DFT results

Formula; Space group; System; experiment; Method; Remark; Result
SrSc2TiO6; #31; neutral vacant O site (site 1 of 4), 40-atom supercell; -; DD-r2SCANH; -; "calculated largest spacing between adjacent energy levels near the Fermi level 3.364 eV; calculated E_gap (HOMO-LUMO) 2.015 eV"
KAsSe2; #9; substitutional Cl on the Se site (site 2 of 4), on 1 of 16 sublattice sites; -; HSE06; doubtful; calculated largest spacing between adjacent energy levels near the Fermi level 1.048 eV
Ca2MoN3; #2; substitutional S on the N site (site 2 of 3), on 1 of 18 sublattice sites; -; HSE06; doubtful; calculated largest spacing between adjacent energy levels near the Fermi level 1.256 eV
Cs2KZrOF5; #107; -; -; HSE06; -; "calculated largest spacing between adjacent energy levels near the Fermi level 6.708 eV; calculated E_gap (HOMO-LUMO) 6.708 eV"
Cs2NaIrCl6; #164; substitutional O on the Cl site, on 1 of 18 sublattice sites; -; HISS; -; "calculated largest spacing between adjacent energy levels near the Fermi level 3.193 eV; calculated E_gap (HOMO-LUMO) 3.193 eV; total spin moment per cell 1 μ_B; largest local magnetic moment (spin contribution) 0.615 μ_B"
Sr2ZnSb2; #36; -; -; HSE06; -; "calculated largest spacing between adjacent energy levels near the Fermi level 1.023 eV; calculated E_gap (HOMO-LUMO) 1.023 eV"
ordered Mg2Sn0.5Si0.5O4; #12; neutral vacant O site (next to 3 Mg and 1 Sn), 28-atom supercell; -; DD-RSH-CAM; -; "calculated largest spacing between adjacent energy levels near the Fermi level 5.304 eV; calculated E_gap (HOMO-LUMO) 5.304 eV"
chalcopyrite MgSiP2; #122; -; band gap = 2.03 eV (chalcopyrite, 298 K, pseudodirect, E perpendicular to c, photoconductivity); ωB97X; -; "calculated largest spacing between adjacent energy levels near the Fermi level 6.529 eV; calculated E_gap (HOMO-LUMO) 6.529 eV"
Cu2ZnSiS4; Pmn21; -; band gap = 2.97 eV (wurtz-stannite, 300 K, indirect); LDA; -; "calculated largest spacing between adjacent energy levels near the Fermi level 1.224 eV; calculated E_gap (HOMO-LUMO) 1.224 eV"
BeCdZn2S4; #160; neutral Cu interstitial, 32-atom supercell; -; HSE06; -; "calculated largest spacing between adjacent energy levels near the Fermi level 2.145 eV; calculated E_gap (HOMO-LUMO) 0.000 eV"
Ba3Ga3Si2NbO14; P321; H substituting for O (site 1 of 3), 7.14% H; -; HSE06; doubtful: the cells may be in different spin or electronic states, so their differences needn't come from the stated change; calculated largest spacing between adjacent energy levels near the Fermi level 4.750 eV
ZnCN2; C2; -; ZnCN2 (I-42d): band gap = 4.32 eV (indirect gap); HSE06; -; "calculated largest spacing between adjacent energy levels near the Fermi level 4.861 eV; calculated E_gap (HOMO-LUMO) 4.861 eV"
HfSHBr; -; two-dimensional (2D) nanosheet; -; HSEsol; -; "calculated largest spacing between adjacent energy levels near the Fermi level 3.193 eV; calculated E_gap (HOMO-LUMO) 3.193 eV"
ordered Mg0.25Cd0.75Te; #6; -; -; TM; -; "calculated largest spacing between adjacent energy levels near the Fermi level 1.318 eV; calculated E_gap (HOMO-LUMO) 1.318 eV"
Cu2CdSiS4; #31; -; band gap = 2.45 eV (orthorhombic); mBJ; -; "calculated largest spacing between adjacent energy levels near the Fermi level 1.773 eV; calculated E_gap (HOMO-LUMO) 1.773 eV"
MgF2; Pbcn; Ag substituting for Mg, 1 in 8; undoped MgF2 (P42/mnm): band gap = 12.0 eV; HSE06; -; "calculated largest spacing between adjacent energy levels near the Fermi level 4.478 eV; calculated E_gap (HOMO-LUMO) 2.451 eV; total spin moment per cell 1 μ_B; largest local magnetic moment (spin contribution) 0.688 μ_B"
thortveitite-type In2Ge2O7; C2/m; -; band gap = 4.43 eV; rVV10; -; "calculated largest spacing between adjacent energy levels near the Fermi level 1.988 eV; calculated E_gap (HOMO-LUMO) 1.988 eV"
Zr2N2O; #71; substitutional vanadium on the Zr site, (100) biaxial strain ε∥ = +3% (ordered-cell indexing), 25% V; -; DD-RSH-CAM; doubtful; "calculated largest spacing between adjacent energy levels near the Fermi level 3.349 eV; calculated E_gap (HOMO-LUMO) 3.349 eV"
zinc-blende InP; #216; -; band gap = 1.35 eV (sphalerite, at Γ); TPSSh; -; "calculated largest spacing between adjacent energy levels near the Fermi level 1.264 eV; calculated E_gap (HOMO-LUMO) 1.264 eV"
wurtzite-stannite Cu2MnGeS4; -; -; band gap = 1.9 eV, ordered moment = 4.3 μB (for Mn, neutron diffraction); HISS; -; "calculated largest spacing between adjacent energy levels near the Fermi level 2.277 eV; calculated E_gap (HOMO-LUMO) 2.277 eV; largest local magnetic moment (spin contribution) 4.479 μ_B"
post-perovskite MgGeO3; -; substitutional Te on the Ge site, on 1 of 6 sublattice sites; undoped MgGeO3 (Pbca): optical gap = 5.68 eV (polycrystal, 295 K, diffuse reflectance); GGA-PBEsol; -; "calculated largest spacing between adjacent energy levels near the Fermi level 1.633 eV; calculated E_gap (HOMO-LUMO) 1.633 eV"
Ca2LaTaN4; Pmn21; Si substituting for N (site 3 of 3), 1 in 16; -; r2SCAN+rVV10; -; "calculated largest spacing between adjacent energy levels near the Fermi level 1.277 eV; calculated E_gap (HOMO-LUMO) 0.485 eV"
tetragonal SrHfO3; -; substitutional Rh on the Hf site, on 1 of 6 sublattice sites; undoped SrHfO3 (cubic perovskite, Pm-3m): band gap = 6.1 eV; HSE06; -; "calculated largest spacing between adjacent energy levels near the Fermi level 1.157 eV; calculated E_gap (HOMO-LUMO) 0.951 eV; total spin moment per cell 1 μ_B; largest local magnetic moment (spin contribution) 0.749 μ_B"
K2NaInBr4; P2/m; Ni substituting for In, 1 in 4; -; HSE06; -; "calculated largest spacing between adjacent energy levels near the Fermi level 2.620 eV; calculated E_gap (HOMO-LUMO) 2.620 eV; total spin moment per cell 1 μ_B; largest local magnetic moment (spin contribution) 0.968 μ_B"
ScGe2TaO8; #119; neutral H interstitial, 24-atom supercell; -; GGA-PBEsol; -; "calculated largest spacing between adjacent energy levels near the Fermi level 3.428 eV; calculated E_gap (HOMO-LUMO) 0.000 eV"
Cd2HgSe3; #4; neutral vacant Hg site, 24-atom supercell; -; HSE06; -; "calculated largest spacing between adjacent energy levels near the Fermi level 1.044 eV; calculated E_gap (HOMO-LUMO) 0.000 eV"
SnTaNbO6; #8; neutral vacant O site (site 5 of 6), 27-atom supercell; -; r2SCAN50; -; "calculated largest spacing between adjacent energy levels near the Fermi level 4.992 eV; calculated E_gap (HOMO-LUMO) 4.992 eV"
BaYCuTe3; #63; substitutional Zn on the Cu site, 25% Zn doping; -; HSE06; -; "calculated largest spacing between adjacent energy levels near the Fermi level 1.211 eV; calculated E_gap (HOMO-LUMO) 0.000 eV"
Al6P3AsSb2; #156; -; -; TPSS; -; "calculated largest spacing between adjacent energy levels near the Fermi level 0.360 eV; calculated E_gap (HOMO-LUMO) 0.360 eV"
TiSn2O6; #136; -; -; r²SCAN; -; "calculated largest spacing between adjacent energy levels near the Fermi level 2.229 eV; calculated E_gap (HOMO-LUMO) 2.229 eV"
In4Al2P5Sb; P1; As substituting for P (site 5 of 5), 1 in 10; -; TPSSh; -; "calculated largest spacing between adjacent energy levels near the Fermi level 1.177 eV; calculated E_gap (HOMO-LUMO) 1.177 eV"
Cs5CuO2Te; P4/mmm; Cd substituting for Cu, 1 in 4; -; HSE06; -; "calculated largest spacing between adjacent energy levels near the Fermi level 1.266 eV; largest local magnetic moment (spin contribution) 0.039 μ_B"